Simulation summary

hexagonal CuPt₃ (P6₃/mmc, No. 194) by GGA-PBEsol → volume 14.2 Å³/atom
tetragonal Ga₆TiMg (P4/mmm, No. 123) by r²SCAN+D3(BJ) → volume 15.9 Å³/atom
rhombohedral Hg₄S₃Te (R3m, No. 160) by vdW-DF2 → volume 32.4 Å³/atom
orthorhombic TiTaN₂ (Pmn2₁, No. 31) by rMS-RPBEl → volume 12.7 Å³/atom
rhombohedral Hg₃CdSeTe₃ (R3m, No. 160) by Stillinger-Weber (force field) → volume 32.3 Å³/atom
SiSSe (C2/m) by rVV10 → volume 26.3 Å³/atom
gahnite (Al₂ZnO₄) by PET-MAD-S 1.6 (machine-learned potential) → volume 9.4 Å³/atom [experiment: volume 9.44 Å³/atom (diffraction)]
tetragonal GaAs (P4₂/mnm, No. 136) by GFN1-xTB (tight binding) → volume 25.4 Å³/atom [experiment: GaAs (F-43m): volume 22.59 Å³/atom (diffraction)]
hexagonal Ni₅Pd (P6̄m2, No. 187) by LDA → volume 10.9 Å³/atom
rhombohedral ZnMg₃Si₂S₈ (R3̄m, No. 166) by r²SCAN → volume 18.5 Å³/atom
monoclinic NbTaMg₄N₆ (C2, No. 5) by LDA → volume 12.0 Å³/atom
rhombohedral GaCoBa₂ (R3m, No. 160) by vdW-DF-cx → volume 31.7 Å³/atom